DFT results

Q: What does DFT (PBEsol) give for GaAl3As4 in P-4m2?
A: The V/N is 22.8 Å³ per atom.

Q: What does DFT (PBEsol) give for Li2CdI4 in P-42m?
A: The second-order elastic constant C13 is 11.07 GPa, the second-order elastic constant C33 is 17.22 GPa, the second-order elastic constant C44 is 8.20 GPa, the ν (Hill average) is 0.315, the longitudinal acoustic velocity (polycrystalline average) is 2.100 km s⁻¹ and the polycrystalline transverse sound velocity is 1.091 km s⁻¹.

Q: What does r2SCAN meta-GGA give for Nb2Zr4B3C in C2?
A: The V/N is 15.7 Å³ per atom.

In the lab, CuAl (C2/m) shows a formation enthalpy of -9.5 kcal/mol (298 K).
Q: What does r2SCAN meta-GGA give for CuAl in P6/mmm?
A: The formation energy per atom is -0.16 eV/atom.

Task: estimate the DFT (PBEsol) result for InAlSb2 in Pmmn.
Answer: lattice constant a 3.217 angstrom, length of lattice vector b 5.819 angstrom, lattice parameter c 10.52 angstrom, theoretical density 6.497 g/cm³ and ⟨d_NN⟩ 2.913 angstrom

Task: estimate the mBJ result for TiSi4C5 in I-4m2.
Answer: theoretical electronic band gap 1.86 eV

Task: estimate the DFT (PBEsol) result for Pd4SnBi in F-43m (in the Ag4SnBi lattice).
Answer: lowest Γ-point phonon frequency excluding acoustic modes (imaginary reported as negative) -80.90 cm-1

Task: estimate the HSE06 hybrid DFT result for Rb2CrF5 in P4/mmm (ε_biax = +3% in the (001) plane).
Answer: magnetic moment 0.00 μB/atom

Q: What does r2SCAN meta-GGA give for Li4MgN2 in R-3m (remark: doubtful)?
A: The hole conductivity effective mass (directional harmonic mean) is 1.571 m₀.

Task: estimate the r2SCAN meta-GGA result for InO in I4/mmm (+2% biaxial strain in the (001) plane, other dimensions held).
Answer: strain energy 9.273 meV per atom and mean in-plane normal stress in the tension-positive convention 4.211 GPa

Task: estimate the HSE06+D3(BJ) result for CuC2P3 in Cmcm (remark: doubtful: it relaxed to a cell whose proportions differ from the given one's by over 8%).
Answer: V/N 14.5 Å³ per atom

As measured, unstrained ZrGeO4 (I41/a) has a volume of 10.41 Å³/atom (diffraction).
Q: What does r2SCAN meta-GGA give for scheelite ZrGeO4 (ε_biax = -0.8% in the (100) plane)?
A: The V/N is 10.4 Å³ per atom.